crystal & symmetry & system & measured & functional & remark & result \\
\hline
MnRhCoSi & F-43m & - & - & MACE-MPA-0 (machine-learned potential) & - & wavenumber of the lowest-lying optical phonon at the Brillouin zone centre (negative if imaginary) 191.6 cm^-1 \\
CuF6Pt & P-1, No. 2 & - & volume = 12.28 Å³/atom (diffraction) & SevenNet-0 (machine-learned potential) & doubtful & volume per atom 13.0 A^3/atom \\
La3RhTe2 & I4/mmm, No. 139 & - & - & r2SCAN+SOC & - & formation energy -1.45 eV atom⁻¹ \\
F6Fr2Pd & Fm-3m, No. 225 & - & - & PET-MAD-S 1.6 (machine-learned potential) & without LO-TO splitting & highest Γ-point phonon frequency 579 cm^-1 \\
O12ReW3 & Im-3m, No. 229 & - & - & PBEsol+U & without LO-TO splitting & highest Γ-point phonon frequency 1005 cm^-1 \\
Ga2Ru8TaZr5 & P2/m, No. 10 & ε_biax = +2.4% in the (100) plane & - & r2SCAN meta-GGA & - & longest Ta–X distance (X = first-shell neighbor) 2.776 Å; out-of-plane strain normal to (100) -2.074 % \\
In2O3 & Cmc21, No. 36 & ε_biax = -1.5% in the (001) plane & unstrained In2O3 (R-3c): volume = 12.61 Å³/atom (diffraction) & PET-MAD-S 1.6 (machine-learned potential) & - & volume per atom 18.7 A^3/atom \\
cubic BaO3Ti & Pm-3m, No. 221 & at a pressure of 12 GPa & BaO3Ti (Pm-3m) at ambient pressure: volume = 12.86 Å³/atom (diffraction) & PET-OMat-S (machine-learned potential) & - & volume per atom 12.3 A^3/atom \\
MoNbW & P3m1, No. 156 & at a pressure of 16 GPa & - & r2SCAN meta-GGA & - & mean density of states in a window of roughly ±0.2 eV centred on E_F 0.443 states/eV per atom; Fermi velocity averaged over the Fermi surface 8.640 10⁵ m/s; enthalpy difference with respect to the C2/m structure -5.79 meV per atom \\
Al2O6Sr3 & I4/mmm, No. 139 & - & - & r2SCAN meta-GGA & - & volume per atom 12.9 A^3/atom \\
Co3Ir3TaW & Amm2, No. 38 & at a pressure of 10 GPa & - & HSE06 hybrid DFT & - & calculated band-gap energy 0.00 eV \\
C2H6Zn & P21/c, No. 14 & - & volume = 10.61 Å³/atom (150 K, diffraction) & vdW-DF3-opt2 & - & volume per atom 9.4 A^3/atom \\
Pt & Im-3m & - & - & HSE06 hybrid DFT & - & mean density of states in a window of roughly ±0.2 eV centred on E_F 0.726 states/eV per atom; Fermi velocity averaged over the Fermi surface 9.081 10⁵ m/s \\
Fe3GaN & Cmcm, No. 63 & ε_biax = +0.5% in the (001) plane & - & r2SCAN meta-GGA & - & total magnetic moment per atom 1.36 μ_B/atom \\
C12F8N4O2 & C2/m & - & - & HSE06+D3(BJ) & - & average electron effective mass 5.49 m0 \\
Pb2MgWO6 & P21/c & - & - & r2SCAN meta-GGA & - & formation energy -2.13 eV atom⁻¹ \\
Al4RhScSn & P4/mmm, No. 123 & ε_biax = +1% in the (100) plane & - & r2SCAN meta-GGA & - & mean density of states in a window of roughly ±0.2 eV centred on E_F 0.304 states/eV per atom; strain energy E_s 2.646 meV per atom; mean in-plane stress σ_∥ (positive = tensile) 2.264 GPa \\
CoNi3 & I4/mmm, No. 139 & - & - & PET-OMat-S (machine-learned potential) & - & formation energy 0.00 eV atom⁻¹ \\
C2H8FN4O4P & Cc & - & - & rVV10 & without LO-TO splitting & highest Γ-point phonon frequency 3472 cm^-1 \\
CRe2Si2Y2 & C2/m, No. 12 & - & - & LAK & - & mean density of states in a window of roughly ±0.2 eV centred on E_F 0.517 states/eV per atom \\
GePu & Pnma, No. 62 & +1.5% biaxial (100) strain at constant perpendicular cell length & - & HSE06 hybrid DFT & - & total magnetic moment per atom 2.92 μ_B/atom \\
CaPb2Te3 & C2/m, No. 12 & - & - & HSE06 hybrid DFT & - & D_calc 6.795 g/cm³; mean nearest-neighbour distance 3.219 Å; lattice parameter a 7.939 Å; cell length b 13.74 Å; lattice constant c 7.953 Å; lattice parameter β (conventional cell) 109.4 ° \\
AgCuNi8 & P4/m, No. 83 & at the lattice parameters of Pt8CuAg & - & PBEsol+DMFT & - & largest local d moment surviving at long times in the paramagnet 0.650 μB; largest unscreened (instantaneous) d-shell local moment 1.048 μB; ratio of the quasiparticle effective mass to the band mass 4.974 \\
C20H14N4 & P-1, No. 2 & - & - & vdW-DF2 & doubtful & average electron effective mass 3.10 m0 \\